Compound & Space group & Theory & Average volume per atom [A^3/atom] & measured \\
\hline
iron boride (Fe3B2) & P4/mbm & DFT (PBEsol) & 8.4 & - \\
Hf2Co17 intermetallic & R-3m & DFT (r2SCAN) & 11.9 & - \\
niobium germanide (Nb5Ge3) & I4/mcm & DFT (r2SCAN) & 16.7 & - \\
rubidium calcium bromide (RbCaBr3) & Pnma & DFT (r2SCAN) & 34.0 & - \\
niobium sulfide (NbS) & P-6m2 & DFT (r2SCAN) & 15.6 & volume 15.55 Å³/atom (diffraction) \\
CsAl3(Se2O5)3(SeO3)2 & P-62c & r2SCAN+rVV10 & 14.6 & volume 14.72 Å³/atom (293 K, diffraction) \\
Fe3Rh & P-6m2 & DFT (r2SCAN) & 12.7 & - \\
chalcopyrite MgSiP2 & I-42d & r2SCAN+rVV10 & 20.7 & volume 20.65 Å³/atom (diffraction) \\
gallium aluminum nitride (GaAlN2) & P3m1 & DFT (r2SCAN) & 10.9 & - \\
barium cadmium sulfide (BaCdS2) & Pmc21 & r2SCAN+rVV10 & 27.4 & BaCdS2 (Pnma): volume 26.38 Å³/atom (diffraction) \\
manganese vanadium germanide (Mn2VGe) & Fm-3m & DFT (r2SCAN) & 13.9 & - \\
magnesium zinc arsenide (Mg2ZnAs2) & P3m1 & r2SCAN+rVV10 & 19.7 & - \\